Simulation summary

lanthanum copper bismuth antimonide (LaCuBiSb) in P4/nmm, #129, (001) slab by RPBE → adsorption energy of H by RPBE -0.09 eV, adsorption energy of CH3 by RPBE 0.65 eV, adsorption energy of H less that of CH3 by RPBE -0.74 eV
sodium scandium oxide (NaScO2) in P63/mmc, #194 by r²SCAN → energy above competing phases 18 meV/atom
Th3Ni2B2C3 in I4/mmm, #139 by r²SCAN → volume 14 Å³ per atom
La-In compound LaIn3 in Pm-3m, #221, (211) slab by r2SCAN+rVV10 → work function 3.6 eV
BaTa2O3(AsO4)2 in R32 by r²SCAN → density 5.86 g/cm³, energy above competing phases -15 meV/atom, cohesive energy 5.89 eV/atom
silver hafnium sulfide (Ag2HfS3) in Cmce, #64 by r²SCAN → magnetic moment 0.0 μB per atom
Pt3Ru on Ru(0001) at 250 °C and 100 Pa by RPBE (remark: counted from water less hydrogen) → energy of adsorbed O 1.28 eV
Pt(111) by RPBE with the computational hydrogen electrode → overpotential of oxygen reduction 0.524 V
Be3Te2I2 in P-4m2, #115 by r2SCAN+rVV10 → volume 26 Å³ per atom
CuThNTe in P4/nmm by r2SCAN+rVV10 → magnetic moment 0.0 μB per atom
lanthanum thorium silicide (La2ThSi2) in P4/mbm, #127 by r2SCAN+rVV10 → density 6.95 g/cm³, energy above competing phases 60 meV/atom, cohesive energy 5.54 eV/atom, states at Fermi level 0.89 per eV per atom
cesium magnesium hydride (Cs2MgH4) in I4/mmm, #139 by the study of doping limits (r2SCAN, against HSE06's band edges) → p-type doping limit above the valence-band top 2.21 eV, n-type doping limit below the conduction-band bottom 0.19 eV
YMgSi4N7 in P63, #173 by PBEsol ΔSCF, scaled to measurement → energy of Ce³⁺'s lowest 4f-5d absorption 2.47 eV, energy of Ce³⁺'s 5d-4f emission 1.89 eV
AcPdP in P63/mmc by r²SCAN → formation energy -1.4 eV per atom
CuI, doped with 10^18 cm⁻³ Li, grown at 150 °C with anion share 1 by VASP (PBEsol with hybrid band edges) → log10 of the holes per cm³ 18.84, acceptor level 0.150 eV, log10 of the compensating charge per cm³ 15.21, log10 of the solubility per cm³ 21.03, supersaturation -0.255 eV
Li2MgGeO4 in Pc, #7 by r²SCAN → magnetic moment 0.0 μB per atom